* cubic gadolinium oxide: rev-vdW-DF2 net magnetization 0.00 Bohr magnetons per atom
* Mn3Al2Si3O12 garnet: r²SCAN+rVV10 formation energy per atom -2.85 eV/atom [expt.: formation enthalpy = -5693.6 kJ/mol (spessartine, 298 K)]
* SrHI3O9 [P2_1/c]: rVV10 V/N 15.1 Å³/atom
* alpha-manganese sulfide: HSE06+D3 (remark: D3 may have made this false; in its own antiferromagnetic order) net magnetization 0.00 Bohr magnetons per atom
* europium hexaboride (EuB6) [Pm-3m]: B3LYP isotropic modulus of rigidity 115 GPa, Young's modulus of a randomly oriented polycrystal 274 GPa, isotropic Poisson ratio ν 0.195, elastic stiffness coefficient c11 427 GPa, elastic stiffness coefficient c12 10.8 GPa, elastic stiffness coefficient c13 10.8 GPa [expt.: C11 = 415 GPa (single crystal, 200 K, ultrasonic), C12 = 42 GPa (single crystal, 200 K, ultrasonic)]
* silver indium telluride (AgInTe2) [I-42d]: DFT (PBE) cell length a 6.569 Å, lattice parameter c 12.997 Å [expt.: a = 6.42, c = 12.59 Å (chalcopyrite, 298 K)]
* calcite-type GaBO3 [R-3c], on the r2SCAN structure: GLLB-SC calculated electronic band gap 6.83 eV
* rhombohedral bismuth ferrite: BEEF-vdW, Reuss's bound, as under hydrostatic pressure compression modulus 82 GPa [expt.: bulk modulus = 100 GPa (powder, synchrotron XRD in a diamond anvil cell at room temperature)]